First-principles data

When MgLu$_2$S$_4$ (space group I$\bar{4}$2d, #122) is calculated with MACE-MPA-0+D3(BJ) (machine-learned potential), the volume per atom is 18.7 Å³/atom. In the lab, MgLu2S4 (Fd-3m) shows a volume of 23.44 Å³/atom (diffraction).
We ran DFT-PBEsol on MnFeNi (space group P3m1, #156) and found that its a-axis lattice constant is 2.427 Å, its c-axis lattice parameter is 5.978 Å, its density is 9.228 g/cm3, its average nearest-neighbor distance is 2.367 Å, its shortest Ni nearest-neighbour distance is 2.427 Å and its longest Ni bond length in the first coordination shell is 2.487 Å.
We ran rev-vdW-DF2 on TaPtS$_4$ (space group P2/m, #10) (remark: doubtful: it includes the strain energy of another functional's geometry) and found that its formation enthalpy is -0.73 eV/atom.
When HfV$_4$S$_5$Se$_5$ (space group P3m1, #156) (at 2 GPa) is calculated with PBE+D3(BJ), the (V − V$_0$)/V$_0$ is -4.582 %.
When Fe$_3$NiO$_4$ (space group Pmmm, #47) (+2% biaxial strain in the (001) plane) is calculated with DFT-PBEsol, the a-axis lattice constant is 3.065 Å, the lattice constant b is 4.314 Å, the c-axis lattice parameter is 5.738 Å, the density is 6.352 g/cm3, the average nearest-neighbor distance is 2.095 Å and the shortest O nearest-neighbour distance is 2.084 Å.
When ordered In$_{0.5}$Ga$_{1.5}$SbN$_3$ (space group P3m1, #156) is calculated with PET-OMAD-S (machine-learned potential), the formation enthalpy is 0.01 eV/atom.
When WGeSi (space group Amm2, #38) is calculated with DFT-PBE, the formation enthalpy is -0.10 eV/atom.
When 10H-ZnS (space group P6$_3$mc, #186) (+1.5% uniaxial strain along [11-20]) is calculated with DFT-PBEsol, the calculated smallest valence-to-conduction band gap at the same k-point is 2.038 eV. Experimentally, unstrained ZnS (sphalerite, F-43m) has a band gap of 3.6 eV.
We ran AM05 on a 2D slab of InS (+1.2% uniaxial strain along a shortest lattice vector) (remark: doubtful) and found that its harmonic mean of the directional hole effective masses is 3.844 m_e.
When ScLaLuAlO$_6$ (space group R3, #146) is calculated with DFT (r2SCAN), the calculated smallest valence-to-conduction band gap at the same k-point is 5.275 eV.
When ordered ZnSn$_{0.5}$Ge$_{0.5}$O$_3$ (space group R3, #146) is calculated with DFT-PBE, the calculated band gap is 1.37 eV.
We ran DFT-PBEsol on LaMnSi$_2$ (space group Cmcm, #63) (-2% biaxial strain in the (100) plane) and found that its longest La bond length in the first coordination shell is 3.310 Å and its ε$_{zz}$ (z normal to the (100) plane) is 1.801 %.
When Li$_2$MgMnPd$_4$ (space group R$\bar{3}$m, #166) is calculated with DFT-PBEsol, the volume per atom is 13.9 Å³/atom.
When Sn2GeSi (space group Pmm2) (-1.5% biaxial strain in the (001) plane) is calculated with DFT (LDA), the volume per atom is 26.0 Å³/atom.
We ran DFT-PBEsol on YTaSe4 (space group P-4m2) and found that its density is 6.859 g/cm3, its average nearest-neighbor distance is 2.681 Å, its a-axis lattice constant is 4.549 Å, its c-axis lattice parameter is 6.853 Å and its first-shell ⟨d⟩ at the Se site is 2.977 Å.
When TiTaW$_2$ (space group Pmmm, #47) is calculated with DFT-PBE, the volume per atom is 16.5 Å³/atom.
When PdPt$_5$ (space group P$\bar{6}$m2, #187) is calculated with LAK, the electronic density of states near the Fermi level (within about 0.2 eV) is 1.719 states/eV per atom.
We ran DFT-PBEsol on BaCdSi$_2$ (space group Amm2, #38) and found that its density is 4.981 g/cm3, its average nearest-neighbor distance is 2.739 Å, its a-axis lattice constant is 3.819 Å, its lattice constant b is 4.193 Å, its c-axis lattice parameter is 12.74 Å and its first-shell ⟨d⟩ at the Si site is 2.895 Å.
We ran DFT-PBEsol on Mg$_2$CdO$_3$ (space group Immm, #71) (-3% biaxial strain in the (001) plane) and found that its m$_e$* is 0.27 m_e.
When Cd5Ge3O8 (space group Cm) is calculated with DFT (LDA) (remark: doubtful: it includes the strain energy of another functional's geometry), the formation enthalpy is -1.07 eV/atom.
We ran DFT-PBE on FeB$_3$C (space group P2$_1$/c, #14) and found that its a-axis lattice constant is 5.705 Å, its lattice constant b is 4.913 Å, its c-axis lattice parameter is 6.124 Å and its conventional unit-cell parameter β is 122.1 degrees.
When Li3Ag3PAs (space group P3m1) (at 5 GPa) is calculated with MACE-MPA-0 (machine-learned potential), the volume per atom is 15.9 Å³/atom.
We ran HSEsol on YScTa$_2$O$_8$ (space group P2, #3) and found that its calculated band gap is 5.73 eV.
When ordered In$_{0.75}$Ga$_{0.25}$Te (space group P3m1, #156) is calculated with revPBE+D3(BJ) (remark: doubtful: it includes the strain energy of another functional's geometry), the formation enthalpy is -0.23 eV/atom.
When Al$_2$NP (space group R3m, #160) (+2.4% biaxial strain in the (0001) plane) is calculated with TPSS, the volume per atom is 15.7 Å³/atom.
We ran DFT (LDA) on RuIr (space group Pm-3m) (on the lattice of RuTa) and found that its electronic density of states near the Fermi level (within about 0.2 eV) is 2.282 states/eV per atom, its mean Fermi velocity ⟨v$_F$⟩ is 2.678 10⁵ m/s, its DOS spin polarization near E$_F$ is 6.31 % and its largest on-site spin moment is 0.339 μB.
We ran DFT-PBEsol on CoPt$_2$Ni (space group P3m1, #156) (+1.5% biaxial strain in the (0001) plane) and found that its ε$_{zz}$ (z normal to the (0001) plane) is -1.330 %.
When V$_2$O$_5$ (space group I4/mmm, #139) is calculated with DFT (r2SCAN), the volume per atom is 15.2 Å³/atom. In the lab, V2O5 (Pmmn) shows a volume of 12.80 Å³/atom (292 K, diffraction).
When LiAgCO$_3$ (space group Cc, #9) is calculated with LAK (remark: doubtful), the harmonic mean of the directional hole effective masses is 2.078 m_e.
When Hf$_3$Si$_2$ (space group P4/mbm, #127) is calculated with DFT (r2SCAN), the density is 10.98 g/cm3, the average nearest-neighbor distance is 2.619 Å, the a-axis lattice constant is 6.996 Å, the c-axis lattice parameter is 3.655 Å and the first-shell ⟨d⟩ at the Hf site is 2.766 Å. In experiments on it, the density is 10.92 g/cm³ (U3Si2 type) and a = 6.988, c = 3.675 Å (X-ray diffraction).
We ran GW (G0W0 from PBE) on vacancy-ordered double perovskite Rb$_2$TeCl$_6$ and found that its calculated band gap is 4.36 eV. Experimentally, Rb2TeCl6 (Fm-3m) has an optical gap of 2.38 eV (300 K, diffuse reflectance).
When rhombohedral Sb$_2$Se$_3$ (space group R$\bar{3}$m, #166) is calculated with PBE+D3, the lowest Γ-point phonon frequency excluding acoustic modes (imaginary reported as negative) is 53.77 cm-1.